{"formula": "ErV4Al8", "sg": "No. 139", "xc": "r2SCAN", "density [g/cm³]": 4.48, "states at Fermi level [per eV per atom]": 0.23}
{"formula": "Li5ScO4", "sg": "No. 10", "xc": "Boltzmann equation in r2SCAN", "mean width of the phonons, as a share of their frequency, at 300 K by the Boltzmann equation in r2SCAN [%]": 11.94}
{"formula": "Bi3Te2Se2", "sg": "C2/m", "xc": "r2SCAN+rVV10", "formation energy [eV/atom]": -0.27}
{"formula": "Sc2Ti2N3 (201) surface", "sg": "No. 12", "xc": "r2SCAN", "surface energy [J/m2]": 1.64}
{"formula": "MgNi4O8", "sg": "No. 166", "case": "start: r²SCAN", "xc": "spin-polarised G0W0 from r2SCAN", "margin from the conduction edge up to the lowest empty d level by G0W0 from r2SCAN [eV]": 0.00}
{"formula": "DyFe5B2", "sg": "No. 71", "xc": "r2SCAN", "remark": "4f moments left out", "net magnetic moment [μB/atom]": 1.32}
{"formula": "B20 PtAl (110) surface", "xc": "r2SCAN", "surface energy [J/m2]": 1.90}
{"formula": "defect chalcopyrite CoGa2S4", "xc": "r2SCAN+rVV10", "density [g/cm³]": 3.82, "energy above competing phases [meV/atom]": -17, "cohesive energy [eV/atom]": 4.08}
{"formula": "CaPbTe2", "sg": "P4/mmm", "xc": "r2SCAN+rVV10", "bulk modulus [GPa]": 44}
{"formula": "BaRh2Zn3", "sg": "P6/mmm", "xc": "r2SCAN", "density [g/cm³]": 7.91, "energy above competing phases [meV/atom]": 40, "cohesive energy [eV/atom]": 3.28, "states at Fermi level [per eV per atom]": 0.25}
{"formula": "ZrZn2Ga", "sg": "No. 123", "xc": "r2SCAN", "formation energy [eV/atom]": -0.47}
{"formula": "YSc2N3", "sg": "No. 71", "xc": "r2SCAN", "formation energy [eV/atom]": -2.04}
{"formula": "LiCa3Ga3", "sg": "No. 12", "xc": "r2SCAN", "net magnetic moment [μB/atom]": 0.00}
{"formula": "Ag2InAlO4", "sg": "No. 164", "xc": "perturbation theory (r2SCAN)", "electronic permittivity, as AMSET was given it": 5.2}
{"formula": "Fe13Pt3", "sg": "No. 221", "xc": "r2SCAN", "largest atomic moment [μB]": 3.08, "magnetisation [T]": 2.24, "size of the spin polarisation at Fermi level [%]": 42, "lead of parallel spins over the best other order [meV per magnetic atom]": 120}
{"formula": "ScHf3N (010) surface", "sg": "No. 31", "xc": "r2SCAN", "work function [eV]": 3.43}
{"formula": "YInO3", "sg": "R-3", "xc": "r2SCAN", "volume [Å³/atom]": 13.7, "measured": "YInO3 (P63cm): volume = 13.86 Å³/atom (diffraction)"}
{"formula": "NaCl-type InP", "xc": "r2SCAN", "shear modulus [GPa]": 43, "Young's modulus [GPa]": 109, "measured": "InP (F-43m): shear modulus = 34 GPa, Young's modulus = 89 GPa"}
{"formula": "Cu4Te5Se", "sg": "No. 59", "xc": "r2SCAN", "formation energy [eV/atom]": -0.01}
{"formula": "Cd2Ru2O7", "sg": "Fd-3m", "xc": "r2SCAN", "volume [Å³/atom]": 11.8}
{"formula": "In2O(PO4)", "sg": "No. 2", "xc": "r2SCAN", "lattice thermal conductivity along a at 300 K by the Boltzmann equation in r2SCAN [W/(m K)]": 3.72, "lattice thermal conductivity along b at 300 K by the Boltzmann equation in r2SCAN [W/(m K)]": 4.50, "lattice thermal conductivity along c at 300 K by the Boltzmann equation in r2SCAN [W/(m K)]": 3.16, "free path beyond which half of the heat is carried at 300 K by the Boltzmann equation in r2SCAN [nm]": 34.4, "mean lattice thermal conductivity with one isotope of each element at 300 K by the Boltzmann equation in r2SCAN [W/(m K)]": 3.80, "share of the heat-carrying phonons' scattering that is by four-phonon collisions at 300 K by the Boltzmann equation in r2SCAN [%]": 8.6}
{"formula": "NaCd2InS4", "sg": "Pmn21", "xc": "HSE06", "calculated band gap [eV]": 2.62}
{"formula": "Nb5Rh", "sg": "No. 65", "xc": "r2SCAN", "shear modulus [GPa]": 61, "Young's modulus [GPa]": 165}
{"formula": "orthorhombic InS", "case": "temperature: 300, carriers: holes, doping: 19", "xc": "phonons at Γ and the response to a field (r2SCAN+rVV10)", "static permittivity, as AMSET was given it": 15.4, "polar phonon's effective energy [meV]": 33}